DFT results

wurtzite magnesium telluride, at a pressure of 3 GPa
functional: GW (G0W0@LDA)
computed smallest direct gap: 3.799 eV
experimental value: MgTe (β, wurtzite, P63mc) at ambient pressure: band gap 3.49 eV (direct)

NaAg$_2$Br$_2$I (space group P3m1, #156), under biaxial strain of +3% in the (11$\bar{2}$0) plane
functional: DFT-PBEsol
energy relative to the unstrained cell: 4.986 meV/atom
mean in-plane stress, positive in tension: 1.004 GPa

Na$_4$PbO$_4$ (sodium orthoplumbate) (space group P$\bar{1}$, #2)
functional: DFT-PBEsol
mean electron effective mass: 0.37 electron masses

MgSiN$_2$ (magnesium silicon nitride) (space group R3m, #160), +3% (0001) biaxial strain, out-of-plane dimension fixed
functional: HSE06@PBE
computed smallest direct gap: 2.427 eV
experimental value: MgSiN2 (Pna21): smallest direct gap 6.35 eV (film, optical transmittance)

PbGeSi$_4$N$_8$ (space group R3m, #160)
functional: rSCAN
hole mass (harmonic mean over directions): 0.979 m_e

WSiC$_2$ (space group P3m1, #156), +2.25% (0001) biaxial strain, out-of-plane dimension fixed
functional: PET-OMat-S (machine-learned potential)
remark: without LO-TO splitting
highest zone-center phonon frequency: 712 cm⁻¹

ZnIn$_2$S$_4$ (zinc indium sulfide) (space group Fd$\bar{3}$m, #227), lattice parameters set to NiIn$_2$S$_4$ values
functional: DFT-PBEsol
mean distance to the nearest neighbour: 2.374 Å
mean distance from the Zn site to its 4 nearest neighbours: 2.298 Å

B$_2$NP (space group R3m, #160)
functional: rSCAN
mean electron effective mass: 0.40 electron masses

MnNi$_3$Ge$_2$ (space group Pnma, #62)
functional: DFT-PBE
largest spin moment on one atom: 3.140 μB

Ga$_2$TeSe (space group P4/mmm, #123)
functional: TPSS
remark: doubtful
density of states within about 0.2 eV of the Fermi level: 0.443 states/eV per atom
mean Fermi velocity: 7.856 10⁵ m/s

In2YAlN4 (space group Cm)
functional: DFT-PBE
mean distance from the Y site to its 4 nearest neighbours: 2.221 Å

B1 zirconium carbide
functional: revPBE
volume: 13.2 Å³ per atom
experimental value: volume 12.98 Å³/atom (298 K, diffraction)

Hf$_3$Zr$_2$N$_5$ (space group R$\bar{3}$m, #166)
functional: PET-OMAD-S (machine-learned potential)
lowest optical phonon at the zone centre (negative if imaginary): 83.32 cm⁻¹

CdHgS2 (space group Cm), -1% uniaxial strain along [100]
functional: DFT-PBEsol
remark: doubtful: the gap is so narrow that the bands may be inverted
mean electron effective mass: 0.04 electron masses

Al$_4$Se$_3$S (space group P3m1, #156)
functional: PBE+D3(BJ)
elastic constant C13: 10.10 GPa
elastic constant C33: 35.49 GPa
elastic constant C44: 9.01 GPa

LaBiAl$_2$O$_6$ (space group R32, #155), +1.5% (0001) biaxial strain, out-of-plane dimension fixed
functional: DFT-PBE
mean distance to the nearest neighbour: 2.049 Å
shortest distance from O to its first shell of neighbours: 1.943 Å
longest distance from O to its first shell of neighbours: 1.957 Å

FePtNi (space group P3m1, #156)
functional: DFT-PBE
volume: 13.1 Å³ per atom

Ni$_3$CoAl$_6$ (space group P3m1, #156), lattice parameters set to Ru$_3$CoAl$_6$ values
functional: DFT-r2SCAN
density of states within about 0.2 eV of the Fermi level: 0.410 states/eV per atom

cubic barium ruthenate
functional: PBE+rVV10L
density of states within about 0.2 eV of the Fermi level: 0.537 states/eV per atom
spin polarisation near the Fermi level: -0.51 %
largest spin moment on one atom: 1.097 μB

KScZr$_2$O$_6$ (space group Amm2, #38)
functional: DFT-r2SCAN
remark: doubtful: it includes the strain energy of another functional's geometry
formation energy: -3.30 eV per atom

WMoSeTe$_3$ (space group P3m1, #156), -2.25% (0001) biaxial strain, out-of-plane dimension fixed
functional: HSE06@PBE
computed smallest direct gap: 1.492 eV

MgHgSbBr (space group R3m, #160)
functional: DFT (LDA)
volume: 32.4 Å³ per atom

Au3Cu5Sn8 (space group P-3m1)
functional: SevenNet-0 (machine-learned potential)
elastic constant C44: 21.47 GPa
Poisson's ratio (Hill average): 0.406
longitudinal speed of sound in a polycrystal: 3.225 km/s
transverse speed of sound in a polycrystal: 1.284 km/s
elastic Debye temperature: 157.4 K

MoTe$_2$ (molybdenum ditelluride), sheet, in-plane ε$_{xx}$ = ε$_{yy}$ = +3.6%
functional: DFT-r2SCAN
ionization potential: 5.26 eV

MoCrBi4 (space group C2)
functional: PET-OMat-S (machine-learned potential)
volume: 26.8 Å³ per atom

V$_4$Zn$_5$ (space group I4/mmm, #139), under biaxial strain of +0.8% in the (001) plane
functional: DFT-PBEsol
density of states within about 0.2 eV of the Fermi level: 0.670 states/eV per atom
energy relative to the unstrained cell: 0.278 meV/atom
mean in-plane stress, positive in tension: 0.932 GPa

Cu$_2$SnS$_3$ (dicopper tin trisulfide) (space group Cm, #8), Imm2 configuration
functional: SevenNet-l3i5 (machine-learned potential)
volume: 20.5 Å³ per atom
experimental value: Cu2SnS3 (Cc): volume 20.06 Å³/atom (293 K, diffraction)

MgCu3S4 (space group P4mm)
functional: DFT (LDA)
density of states within about 0.2 eV of the Fermi level: 0.336 states/eV per atom

HgZnS$_2$ (space group P2, #3), ε_[001] = -1.2%, uniaxial
functional: DFT-PBEsol
computed band gap: 0.36 eV

Mg4SeTe3 (space group P-4m2), +1.5% biaxial strain in the (100) plane
functional: MACE-MPA-0 (machine-learned potential)
energy relative to the unstrained cell: 2.951 meV/atom
mean in-plane stress, positive in tension: 0.971 GPa

Hf$_3$ZrO$_8$ (space group Amm2, #38), ε_[001] = +1%, uniaxial
functional: BLYP
energy relative to the unstrained cell: 0.762 meV/atom
uniaxial stress, positive in tension: 2.057 GPa

InGa$_2$P$_3$ (space group P3m1, #156), ε_[0001] = -1%, uniaxial
functional: GLLB-SC
computed band gap: 1.92 eV